{"formula": "anatase hafnium oxide", "sg": "I4₁/amd", "xc": "DFT (LDA)", "remark": "doubtful", "reciprocal of the direction-averaged inverse hole effective mass [m_0]": 1.054}
{"formula": "V₁₀Ru", "sg": "C2/m", "case": "(001) plane strained biaxially by +1%", "xc": "DFT-r2SCAN", "density of electronic states g(E) within roughly 0.4 eV on either side of the Fermi level [states/eV per atom]": 1.237, "strain energy per atom [meV/atom]": 1.335, "half-trace of the in-plane stress tensor (compression negative) [GPa]": 1.481}
{"formula": "Ti₄CoCu", "sg": "P4/mmm", "xc": "MACE-MPA-0 (machine-learned potential)", "Hill shear modulus [GPa]": 54.67, "Young's modulus (Voigt–Reuss–Hill average) [GPa]": 146.8, "elastic tensor component C11 [GPa]": 226.2, "elastic tensor component C12 [GPa]": 98.91, "elastic tensor component C13 [GPa]": 133.7, "elastic tensor component C33 [GPa]": 214.4}
{"formula": "Sr₂Pd₄As₃Sb", "sg": "P4̄m2", "xc": "N12", "mean atomic volume [Å³/atom]": 20.1}
{"formula": "In₃Al₄As₄Bi₃", "sg": "R3m", "case": "at 1 gigapascals", "xc": "DFT-r2SCAN", "change in cell volume [%]": -1.811}
{"formula": "CaPdO₃", "sg": "P6₃mc", "case": "using the CaNiO₃ cell parameters", "xc": "HLE17", "reciprocal of the direction-averaged inverse hole effective mass [m_0]": 2.375}
{"formula": "MnFeCoNi₅", "sg": "Amm2", "xc": "DFT-HSE06", "density of electronic states g(E) within roughly 0.2 eV on either side of the Fermi level [states/eV per atom]": 0.197, "degree of spin polarisation around E_F [%]": -2.86, "highest spin moment of any atom [Bohr magnetons]": 3.903}
{"formula": "Ti₂Ag₃", "sg": "I4/mmm", "case": "at 15 gigapascals", "xc": "DFT-PBEsol", "magnetic moment per atom [Bohr magnetons per atom]": 0.22}
{"formula": "NiAuIn", "sg": "Imma", "case": "+1.6% [010] uniaxial strain", "xc": "DFT-r2SCAN", "length of lattice vector a [Å]": 5.528, "lattice parameter b [Å]": 6.751, "lattice parameter c [Å]": 5.930, "density [g/cc]": 11.12, "nearest-neighbor distance averaged over all atoms [Å]": 2.637, "d_min(Au–first shell) [Å]": 2.637}
{"formula": "MgAg2SiSe4", "sg": "I-42m", "xc": "DFT-PBEsol", "remark": "doubtful", "reciprocal of the direction-averaged inverse hole effective mass [m_0]": 0.274}
{"formula": "PbMn₂Cl₆", "sg": "P3̄1m", "case": "under uniaxial strain of +2% in the [0001] direction, other dimensions fixed", "xc": "DFT-r2SCAN", "remark": "doubtful", "reciprocal of the direction-averaged inverse hole effective mass [m_0]": 1.557}
{"formula": "W₆Ni₇", "sg": "R3̄m", "case": "(0001) plane strained biaxially by +1.5%", "xc": "WC", "density of electronic states g(E) within roughly 0.4 eV on either side of the Fermi level [states/eV per atom]": 1.118}
{"formula": "V2Pt3", "sg": "I4/mmm", "xc": "DFT-r2SCAN", "formation energy per atom [eV per atom]": -0.60}
{"formula": "ZnSnH₆", "sg": "R3̄", "xc": "DFT-PBEsol", "density [g/cc]": 3.380, "nearest-neighbor distance averaged over all atoms [Å]": 1.764, "length of lattice vector a [Å]": 5.079, "lattice parameter c [Å]": 12.54, "average of the 2 shortest interatomic distances from the H site [Å]": 1.811}
{"formula": "ZrTiIr", "sg": "Imma", "case": "+1% biaxial strain in the (001) plane", "xc": "DFT-r2SCAN", "mean atomic volume [Å³/atom]": 17.7}
{"formula": "Nb₅C₄N", "sg": "R3̄m", "case": "at 10 gigapascals", "xc": "DFT-HSE06", "mean atomic volume [Å³/atom]": 10.6}
{"formula": "SiP", "sg": "P63mc", "xc": "HSE06+D3(BJ)", "calculated VBM–CBM gap [eV]": 0.00, "lab value": "SiP (Cmc21): band gap = 1.71 eV"}
{"formula": "V₄O₉", "sg": "Pnma", "case": "+1% [010] uniaxial strain", "xc": "MACE-MPA-0 (machine-learned potential)", "strain energy per atom [meV/atom]": 0.446, "σ (uniaxial, tension positive) [GPa]": 1.103}
{"formula": "ScHI₂", "sg": "R3m", "case": "+4.5% shear deformation between [11̄00] and [0001]", "xc": "HSE06+D3", "remark": "doubtful", "effective mass of electrons [m_0]": 1.00}
{"formula": "CaIn", "sg": "Pm3̄m", "xc": "DFT-PBEsol", "bulk elastic modulus [GPa]": 38}
{"formula": "MoPtB₂", "sg": "Pnma", "xc": "SevenNet-l3i5 (machine-learned potential)", "mean atomic volume [Å³/atom]": 11.0}
{"formula": "InSH", "sg": "Pm", "case": "-2% [001] uniaxial strain", "xc": "rev-vdW-DF2", "mean atomic volume [Å³/atom]": 22.6}
{"formula": "InGa₄Al₂N₇", "sg": "R3m", "xc": "MACE-MPA-0 (machine-learned potential)", "remark": "without LO-TO splitting", "ω_max(Γ) [cm⁻¹]": 757}
{"formula": "FeAl", "sg": "Pm-3m", "xc": "WC", "density of electronic states g(E) within roughly 0.2 eV on either side of the Fermi level [states/eV per atom]": 1.102, "mean carrier speed at the Fermi energy [10⁵ m/s]": 3.159, "degree of spin polarisation around E_F [%]": -76.82, "highest spin moment of any atom [Bohr magnetons]": 0.710, "lab value": "ordered moment = 0 μB (for Fe)"}